* ScZnAlO4 [R3m]: SCAN CBM effective mass 0.42 m_0
* Mo, uniaxial [111] strain of -1.2%: DFT-PBEsol average volume per atom 15.2 A^3/atom; vs measured: unstrained Mo (Im-3m): volume 15.59 Å³/atom (diffraction)
* TaSiC2 [P3m1]: PET-MAD-S 1.6 (machine-learned potential) (remark: without LO-TO splitting) ω_max(Γ) 836 cm^-1
* TaSi4C5 [P3m1], biaxially strained by -0.75% in the (0001) plane: DFT-PBEsol average volume per atom 11.0 A^3/atom
* pre-perovskite PbTiO3 [I4/m], +2.25% biaxial strain in the (001) plane: DFT-PBEsol strain energy per atom 3.100 meV/atom, mean in-plane stress (negative in compression) 1.772 GPa
* GaAl2Sb2As [Imm2], biaxially strained by +1% in the (001) plane: DFT-r2SCAN average volume per atom 27.4 A^3/atom
* IrRuCl6, 2D form: PW91 total magnetic moment per atom 0.12 Bohr magnetons per atom
* SnC [P-6m2]: rev-vdW-DF2 ρ 7.386 g/cm^3, mean distance to the closest neighbouring atom 2.457 Å, length of lattice vector a 3.333 Å, c-axis length 3.055 Å, shortest interatomic distance involving Sn 2.457 Å
* MnO2 [Pnnm]: LDA+U (remark: not the ground state; doubtful: it includes the strain energy of another functional's geometry) structural energy difference relative to the Pnma form -3.28 meV/atom
* cubic PbZrO3 [Pm-3m]: DFT-PBEsol calculated bandgap energy 2.32 eV
* C14 ZrMn2, ISPIN = 1: DFT (LDA) (remark: doubtful: it includes the strain energy of another functional's geometry) total energy relative to the ferromagnetically initialized calculation -3.76 meV per Mn atom
* ScAlO3 [R32], +1% biaxial strain in the (0001) plane: DFT-PBE length of lattice vector a 5.162 Å, c-axis length 13.61 Å, ρ 3.805 g/cm^3, mean distance to the closest neighbouring atom 1.982 Å, shortest O–neighbor distance in the first coordination shell 1.938 Å, longest O–neighbour distance in the first coordination sphere 2.040 Å; vs measured: unstrained ScAlO3 (perovskite, Pnma): density 4.28 g/cm³
* YCN [C2/m]: DFT-r2SCAN formation enthalpy -0.76 eV/atom
* VSSe, 2D form: DFT-PBE (remark: doubtful) electron affinity χ 5.76 eV
* BiSb3S6, sheet, on the lattice of BiSb3Se6: r2SCAN+rVV10 (remark: doubtful) electron affinity χ 5.44 eV
* ordered Ti0.5Hf0.5S2 [P3m1]: PET-OMAD-S+D3(BJ) (machine-learned potential) compression modulus 47 GPa
* body-centered cubic Sn, pressurized to 0.5 GPa: MACE-MPA-0 (machine-learned potential) average volume per atom 27.1 A^3/atom; vs measured: Sn (I41/amd) at ambient pressure: volume 27.05 Å³/atom (diffraction)
* WCrS2Se2 [P3m1], biaxially strained by -3% in the (0001) plane: PET-MAD-S 1.6+D3(BJ) (machine-learned potential) softest optical mode frequency at q = 0 (negative if unstable) 21.10 cm^-1
* Fe4CdB4Pb [Cmmm]: DFT-r2SCAN electronic DOS in a window of about ±0.2 eV centered on the Fermi energy 0.611 states/eV per atom, electron spin polarization in an energy window around E_F -42.58 %, maximum local spin moment 1.826 μB
* Nb2TiVSe8 [C2/m], +1.5% biaxial strain in the (001) plane: MACE-MPA-0 (machine-learned potential) average volume per atom 21.9 A^3/atom
* Ti5CN4 [R-3m]: PET-OMAD-S (machine-learned potential) average volume per atom 9.4 A^3/atom
* BaSrCdAs2 [P3m1]: PET-MAD-S 1.6 (machine-learned potential) (remark: without LO-TO splitting) ω_max(Γ) 160 cm^-1
* ordered Sn0.125Ge0.125Si0.75O2 [C2], under biaxial strain of +2% in the (010) plane, other dimensions fixed: PET-OMat-S (machine-learned potential) strain energy per atom 1.640 meV/atom, mean in-plane stress (negative in compression) 0.786 GPa
* SnPtS4 [P-3m1]: DFT-HSE06 calculated bandgap energy 1.27 eV
* Sr3Mn10O17 [R-3m]: PBE+U formation enthalpy -2.19 eV/atom
* In2S3 [Cc]: HSE06@PBE calculated E_g (direct) 1.943 eV; vs measured: In2S3 (β, I41/amd): smallest direct gap 2.0 eV (300 K, optical)
* CeNi4Pb [Cmmm]: MACE-MPA-0 (machine-learned potential) G_H 39.60 GPa, Hill Young's modulus E_H 105.7 GPa, Poisson's ratio (Hill) 0.334, longitudinal sound velocity v_l (polycrystalline) 4.001 km s⁻¹, polycrystalline shear wave velocity 1.998 km s⁻¹, Θ_D (elastic) 263.5 K
* Li4Ag2ZnSn [R3m], at the lattice parameters of Li4Ag2ZnGe: DFT-PBEsol electronic DOS in a window of about ±0.2 eV centered on the Fermi energy 0.265 states/eV per atom
* CeCuBi [F-43m]: DFT-PBE formation enthalpy -0.40 eV/atom
* Fe3Pt6Ni2Ag [C2/m], biaxially strained by +2.4% in the (010) plane: DFT-PBE average volume per atom 14.8 A^3/atom
* BC2N [P222_1], uniaxial [001] strain of -1%: DFT-PBEsol average volume per atom 5.8 A^3/atom
* BaPbOS [R3m], uniaxially strained by +2% along [0001], zero transverse strain: DFT-PBE mean distance to the closest neighbouring atom 2.768 Å, shortest Pb–neighbor distance in the first coordination shell 2.882 Å, longest Pb–neighbour distance in the first coordination sphere 2.999 Å